DFT results

| Formula | Symmetry | Case | Method | Remark | Result | observed |
|---|---|---|---|---|---|---|
| TaPd4 | I4/m | - | PBEsol+SOC | - | density of states within about 0.2 eV of the Fermi level 0.801 states/eV per atom | - |
| BeCdSn2As4 | I-42m | - | GGA-PBEsol | - | bulk modulus 61 GPa | - |
| tetragonal GeLi2Te4Zn | I-42m, No. 121 | - | PET-MAD-S 1.6 (machine-learned potential) | - | shear modulus (Hill average) 15.44 GPa; Young's modulus (Hill average) 39.55 GPa; elastic constant C11 46.16 GPa; elastic constant C12 28.43 GPa; elastic constant C13 20.23 GPa; elastic constant C33 42.50 GPa | - |
| Sr2SnO4 | Cmce | at 2.5 GPa | rigid-ion Morse (force field) | doubtful | volume 14.7 Å³/atom | - |
| rhombohedral CdIn2O6Zn2 | R3m, No. 160 | at p = 5 GPa | GGA-PBEsol | - | volume 13.0 Å³/atom | - |
| antiperovskite AsMg3N | - | - | PET-OMAD-S (machine-learned potential) | - | volume 14.9 Å³/atom | - |
| triclinic Br5ClInLi2Rb | P1, No. 1 | - | LDA | doubtful: it includes the strain energy of another functional's geometry | energy of mixing from RbLi2InCl6 and RbLi2InBr6 in the R-3 structure 0.769 meV/atom | - |
| rhombohedral BaGe2Ir | R-3m, No. 166 | - | LDA | - | volume 21.9 Å³/atom | - |
| tetragonal Cu4Sc3Ti | P4/mmm, No. 123 | - | MACE-MPA-0 (machine-learned potential) | without LO-TO splitting | top optical phonon 176 cm-1 | - |
| delafossite AgInO2 | R-3m, No. 166 | +2.4% strain along the [1-100] axis, no transverse cell relaxation | HSEsol | - | computed band gap 1.58 eV | unstrained AgInO2 (3-layer polytype, R-3m): band gap = 2.1 eV (powder, diffuse reflectance) |
| cubic Ir2Se4Zn | Fd-3m, No. 227 | - | r²SCAN | - | hole mass (harmonic mean over directions) 1.154 m_e | - |
| cubic CuHfPtZn | F-43m, No. 216 | - | GGA-PBEsol | - | density of states within about 0.2 eV of the Fermi level 0.547 states/eV per atom; mean Fermi velocity 4.900 10⁵ m/s; shear modulus (Hill average) 22.72 GPa; Young's modulus (Hill average) 65.26 GPa; elastic constant C11 183.4 GPa; elastic constant C12 164.5 GPa | - |
| Ru2FePd5 | I4/mmm | - | GGA-PBEsol | not the ground state; without LO-TO splitting | top optical phonon 226 cm-1 | - |
| trigonal C6NbTa2V3 | P-3m1, No. 164 | - | GGA-PBEsol | - | energy of formation -0.56 eV/atom | - |
| trigonal OZr2 | P-3m1, No. 164 | - | r²SCAN | - | elastic Debye temperature 494.8 K | - |
| trigonal C5Si4Ta | P3m1, No. 156 | - | PET-OMat-S (machine-learned potential) | - | volume 11.2 Å³/atom | - |
| orthorhombic Cs4Li2Na2Se3Te | Fmm2, No. 42 | - | HSE06 | - | lowest optical phonon at the zone centre (negative if imaginary) 32.07 cm⁻¹ | - |
| GeSi6C | P3m1 | - | r²SCAN | - | lowest optical phonon at the zone centre (negative if imaginary) 72.92 cm⁻¹ | - |
| PdNi3Ge2 | P4mm | - | r²SCAN | - | density of states within about 0.2 eV of the Fermi level 0.192 states/eV per atom; Drude plasma energy (mean over directions) 3.213 eV; Drude plasma energy (in the basal plane) 3.309 eV; Drude plasma energy (along c) 3.010 eV; resistivity times mean free path, ρλ (mean over directions) 26.97 10⁻¹⁶ Ω m²; resistivity times mean free path, ρλ (in the basal plane) 24.60 10⁻¹⁶ Ω m² | - |
| C15 Cr2Nb | - | ε_biax = +1.5% in the (001) plane, all other strains zero | r2SCAN+rVV10 | - | computed band gap 0.00 eV | - |
| trigonal AlAs2Ga5Sb4 | P3m1, No. 156 | - | GGA-PBEsol | - | computed band gap 0.00 eV | - |
| Fe | Fm-3m | - | PET-OMAD-S (machine-learned potential) | - | bulk modulus 300 GPa | Fe (Im-3m): bulk modulus = 160 GPa (approximate value) |
| KLiMg2As2 | P4mm | - | PBEsol+D3 | - | volume 23.8 Å³/atom | - |
| Ag2CrO2 | P-3m1 | - | r2SCAN+rVV10 | - | computed band gap 0.00 eV | - |